First-principles data

- ordered Ba0.5Sr0.5Co2P4 [#123], under an applied pressure of 6 GPa: r2SCAN meta-GGA volume per atom 16.0 A^3/atom
- LuAuTe2 [#166]: PET-MAD-S 1.6 (machine-learned potential) volume per atom 27.2 A^3/atom
- hexagonal tantalum diboride: DFT (PBEsol) volume per atom 9.1 A^3/atom [observed: volume = 8.90 Å³/atom (diffraction)]
- ordered In0.25Al0.75As0.125P0.125Sb0.75 [#8], biaxially strained by -3% in the (001) plane: HSE06 hybrid DFT volume per atom 27.4 A^3/atom
- CaZrSiGeO7 [P1]: HSE06 hybrid DFT volume per atom 13.0 A^3/atom
- Ge3Sn2SeTe4 [Imm2]: HSE06 hybrid DFT volume per atom 28.7 A^3/atom
- ScMn2 [#227]: MACE-MPA-0 (machine-learned potential) volume per atom 14.2 A^3/atom
- ordered Hf0.5Ti0.5MoO5 [#2], uniaxial strain ∥ [001]: +1.6%: SevenNet-l3i5 (machine-learned potential) volume per atom 16.6 A^3/atom
- TaCu6Al5 [#65], biaxially strained by +1.6% in the (001) plane: r2SCAN meta-GGA volume per atom 13.4 A^3/atom
- Pb3SiO [#221]: MACE-MPA-0 (machine-learned potential) volume per atom 24.9 A^3/atom
- LuNiGa5 [#123]: SevenNet-0 (machine-learned potential) volume per atom 17.3 A^3/atom
- Ni3Au [#194]: r²SCAN+rVV10 volume per atom 12.2 A^3/atom